Simulation summary

crystal  symmetry  system  functional  remark  result  experiment
Y3Co  Pnma  (001) surface, 12.3 Å film  DFT (r2SCAN)  -  mean distance to the nearest neighbour 2.618 Å; distance between the film's outermost nuclei 10.74 Å; shortest distance between two atoms 2.481 Å  -
(100)-oriented Ni$_{2}$PdFe$_{2}$ surface  No. 127  13.5 Å film  DFT (PBEsol)  -  work function 4.47 eV  -
Bi$_{4}$Sr$_{10}$O$_{3}$  No. 139  neutral Bi on the Sr site (site 2 of 4), 34-atom cell  DFT (r2SCAN)  -  mean outward shift of the defect site's first shell of neighbours 0.777 Å; largest shift of a host atom 0.955 Å  -
FeB-type TiSi  Pnma  -  PBEsol+DMFT  -  largest lasting moment of a d shell in the paramagnet 0.089 μB; largest instantaneous moment of a d shell 1.638 μB; mass enhancement of the quasiparticles 1.138  -
(10$\bar{1}$1)-oriented BaNa$_{4}$As$_{2}$ surface  No. 166  12.8 Å film  hybrid DFT (HSE06)  -  theoretical smallest direct gap 0.480 eV  -
cubic rhenium trioxide  No. 221  -  GAM  -  theoretical band gap 0.00 eV  band gap = 0 eV (a metal, no gap)
SrCo4Ge6  I-42m  -  DFT (PBEsol)  -  bulk modulus 133 GPa  -
BaMoO$_{4}$ (barium molybdate)  No. 15  Si replacing Mo, 1 in 4  hybrid DFT (HSE06)  doubtful: it includes the strain energy of another functional's geometry  substitution energy 2.84 eV  -
Ni$_{2}$BaGe  No. 194  As replacing Ge, 1 in 8  DFT (PBEsol)  -  substitution energy -0.34 eV  -
Ni$_{5}$Ge$_{3}$  No. 193  -  DFT (PBEsol)  -  density of states within about 0.4 eV of the Fermi level 0.407 states/eV per atom  -
wolframite-type gallium tantalate  -  Na replacing Ta, 1 in 8  DFT (r2SCAN)  doubtful  net spin moment of the cell 4 μB  -
AlCo$_{2}$RuC  No. 123  -  DFT (LDA)  -  density of states within about 0.4 eV of the Fermi level 0.706 states/eV per atom; spin polarisation near the Fermi level -2.37 %; largest spin moment on one atom 0.065 μB  -
(10$\bar{1}$0)-oriented NbTa$_{2}$C$_{3}$ surface  No. 164  8.2 Å film  MS1  -  work function 4.12 eV  -
(11$\bar{2}$0)-oriented AuRbCsCl surface  No. 160  14.4 Å film  MS0  -  ionization energy 4.65 eV  -
(010)-oriented Sc$_{3}$Si surface  No. 62  12.6 Å film  DFT (r2SCAN)  -  surface energy 1.49 J/m2  -
Sn$_{3}$NbS$_{7}$Se  No. 156  -  vdW-DF-cx  -  density of states within about 0.4 eV of the Fermi level 0.195 states/eV per atom  -